Computed values

Ta2NbC3 (space group #164)
functional: r²SCAN+D3(BJ)
atomic volume: 11.0 Å³ per atom

BePtO3 (space group #63), pressure: 4 GPa
functional: PBE
atomic volume: 11.7 Å³ per atom

Hf2CrN3 (space group #12), chemically ordered, C2/m
functional: PBE
net magnetization: 0.19 μ_B/atom

hexagonal gallium nitride, +3% (11-20) biaxial strain
functional: PBEsol
atomic volume: 12.0 Å³ per atom
measured: unstrained GaN (P63mc): volume = 11.52 Å³/atom (diffraction)

Rb3V3O8 (space group P-3m1)
functional: r2SCAN
largest local spin magnetic moment μ_spin: 1.770 μB

Mo2SSe3 (space group #156), uniaxially strained by +2.4% along [0001]
functional: LDA
me*: 0.68 m0

ZnGeSe2, nanosheet, with the lattice vectors of CdGeSe2
functional: PBEsol
remark: doubtful
ionisation energy: 6.11 eV

Sc3AlN4 (space group P-6m2)
functional: WC
calculated band gap Eg: 0.90 eV

InGaO3 (space group #148), -0.8% (0001) biaxial strain
functional: MACE-MPA-0 (machine-learned potential)
atomic volume: 11.4 Å³ per atom
measured: unstrained InGaO3 (P63/mmc): volume = 11.42 Å³/atom (diffraction)

SnSi4Ge5 (space group #119)
functional: LDA
remark: doubtful: the gap is so narrow that the bands may be inverted
me*: 0.28 m0

AlIn3P4 (space group P-43m), +1% uniaxial strain along [110]
functional: PBEsol
atomic volume: 24.1 Å³ per atom

SnPtS4 (space group P3m1)
functional: HSE06@PBE
calculated band gap Eg: 1.39 eV

Li2TiWO6 (space group #83)
functional: PBEsol
heat of formation: -2.44 eV/atom

SiSn (space group Cm)
functional: PBEsol
heat of formation: 0.15 eV/atom

In2Ga2AlP5 (space group #160), pressure: 0.5 GPa
functional: PBE
volume change: -0.712 %

Cd3MgZn2O6 (space group #157), uniaxially strained by +1% along [11-20]
functional: PBEsol
atomic volume: 13.9 Å³ per atom